DFT results

CaV2O4 (No. 141), chromium incorporated on the vanadium sublattice, 1 in 8 by r²SCAN -> total spin magnetic moment of the cell 1 Bohr magnetons, largest single-site spin moment (m_max) 2.554 Bohr magnetons
Rh2Ni3, (0001) film, about 10 Å thick ({111} on the underlying cubic axes), with Cu for the outermost Ni by HSE -> work function 4.86 eV
Nb2W2Mo (No. 42), (110) surface plane, 7.8 Å film by HSE (remark: doubtful: it includes the strain energy of another functional's geometry) -> surface energy 3.35 J/m^2
niobium monoxide (No. 221), gallium incorporated on the niobium sublattice, 1 in 12 by PBEsol+DMFT -> largest paramagnetic-state d-shell local moment at long times 0.114 Bohr magnetons, maximum short-time (τ = 0) d-shell moment 1.582 Bohr magnetons
AlNb2C (No. 8) by r²SCAN -> G_VRH 116.7 GPa, aggregate Young's modulus Y (VRH) 289.4 GPa, Poisson's ratio from the Hill-averaged bulk and shear moduli 0.239, longitudinal sound speed in the polycrystalline material 7.289 km s⁻¹, vt (polycrystal) 4.267 km s⁻¹, Debye characteristic temperature from elastic data 576.9 K [experimental value: AlNb2C (211 MAX phase, P63/mmc): transverse speed of sound 4306 m/s, Debye temperature 577 K (from elastic constants); AlNb2C (P63/mmc): shear modulus 117 GPa, Young's modulus 294 GPa (polycrystal), Poisson's ratio 0.21, longitudinal speed of sound 7.12 km/s (by ultrasonic pulse echo, on a polycrystal)]
Ti6Ge2Pt (No. 189) by LAK (remark: doubtful: it includes the strain energy of another functional's geometry) -> ΔEf -0.61 eV/atom
TaW3S5Te3 (No. 6), neutral tellurium vacancy defect (site 1 of 3), 24-atom cell by rVV10 -> density of states within about 0.4 eV of the Fermi energy 0.427 states/eV per atom
MgPt5Pd2 (No. 139), (100) surface plane, 9.7 Å film by HSE12 (remark: doubtful: the k-mesh, or the interpolation on it, may be too coarse) -> density of states within about 0.2 eV of the Fermi energy 0.581 states/eV per atom
RbMgBi (P4/nmm), neutral Bi vacancy, 24-atom cell by TASK -> theoretical maximum bandgap in the neighbourhood of the Fermi energy 1.275 eV, theoretical occupied-unoccupied gap 0.000 eV
Ba4SeTe3 (No. 65) by AM05 -> Debye characteristic temperature from elastic data 187.4 K
ZrGeSSe3 (No. 36) by vdW-DF3-opt1 -> average electron effective mass 0.47 m_0
ScNb2B6 (No. 191), (10-10) surface plane, 18.6 Å film by r²SCAN -> theoretical energy gap 0.00 eV
RhCo3 (No. 123), (110) surface plane, 3.6 Å film by LDA -> work function 4.81 eV
Ni3AuIn2 (No. 187), neutral indium antisite on the nickel site, 36-atom cell by LDA -> density of states within about 0.4 eV of the Fermi energy 0.595 states/eV per atom
PbBrI (R-3m), neutral Pb interstitial, 24-atom cell by r2SCAN+D3(BJ) -> maximum atomic displacement in the host lattice 0.726 Å
ZrSnS2Te2 (No. 6), sheet, 3 layers by r²SCAN -> density of states within about 0.2 eV of the Fermi energy 0.250 states/eV per atom
ZrIrGe (Pnma) by GGA-PBEsol -> density of states within about 0.4 eV of the Fermi energy 0.545 states/eV per atom, G_VRH 98.27 GPa, aggregate Young's modulus Y (VRH) 254.0 GPa, Poisson's ratio from the Hill-averaged bulk and shear moduli 0.292, longitudinal sound speed in the polycrystalline material 5.292 km s⁻¹, vt (polycrystal) 2.866 km s⁻¹
Co2Al5 (No. 194), manganese incorporated on the aluminum sublattice (next to 6 Al and 6 Co), 1 in 20 by GGA-PBEsol -> unit-cell parameter a 7.581 Å, lattice constant c 7.533 Å, average nearest-neighbor distance at the 12-coordinate dopant site 2.522 Å, relative change in volume per atom -0.579 %
FeC6N6H8O2 (No. 12) by TM -> largest single-site spin moment (m_max) 3.601 Bohr magnetons
Pd4Ag3Te (No. 139) by MS-B86bl -> density of states within about 0.4 eV of the Fermi energy 0.451 states/eV per atom
In3AlP2Sb2 (Amm2), S substituting for P, 8.33% S by r²SCAN -> unit-cell parameter a 4.367 Å, lattice constant b 8.649 Å, lattice constant c 12.25 Å, average nearest-neighbor distance at the 4-coordinate dopant site 2.665 Å, relative change in volume per atom 0.663 %
La2CuAl3 (No. 194), neutral copper vacancy defect, 36-atom cell, from the pure elements by r²SCAN -> energy of formation 1.61 eV
Mg2Cd3SSe4 (No. 160) by LDA (remark: doubtful: it includes the strain energy of another functional's geometry) -> ΔEf -0.84 eV/atom
Cu2Al (No. 164) by EAM (force field) -> mean atomic volume 11.5 Å³ per atom